DFT results

Within HISS, SnGe4C [Imm2] (under an applied pressure of 3 GPa) is found to have a calculated band gap of 0.00 eV.
KRbLi2ZrTe4 [P2] was studied in B1WC, where its calculated band gap equals 2.41 eV.
Within DFT-r2SCAN, Mg6CdO7 [I4/mmm] (using the Mg6ZnO7 cell parameters) is found to have a calculated band gap of 2.30 eV.
Ti2Sn2Te3SSe4 [P1] was studied in r²SCANh, where its calculated band gap equals 0.92 eV.
SrPb3O4 [I4mm] was studied in DD-RSH-CAM, where its calculated band gap equals 3.25 eV.
hafnium trisulfide [P21/m] (+1% uniaxial deformation along [100]) was studied in DD-RSH-CAM, where its calculated band gap equals 2.19 eV. Experiment gives unstrained HfS3 (ZrSe3 type, P21/m) an optical gap of 1.95 eV (diffuse reflectance spectroscopy).
CuAuGaBO4 [I-4] was studied in DFT-PBEsol, where its calculated band gap equals 0.00 eV.
Cd3Zn2Se2Te3 [Imm2] was studied in rev-vdW-DF2, where its calculated band gap equals 0.42 eV.
MnGa4 [Im-3m] (biaxially strained by +2% in the (001) plane) was studied in DFT-HSE06, where its calculated band gap equals 0.00 eV. In the lab, unstrained MnGa4 (Im-3m) shows a band gap of 0 eV (a metal, no gap).
zinc silicon nitride [R3m] (under an applied pressure of 9 GPa) was studied in DFT-HSE06, where its calculated band gap equals 2.24 eV.
Within rMGGAC, Na2WO4 [I-42m] is found to have a calculated band gap of 5.64 eV.
BaCu2InS4 [I-42m] was studied in TPSS, where its calculated band gap equals 0.00 eV.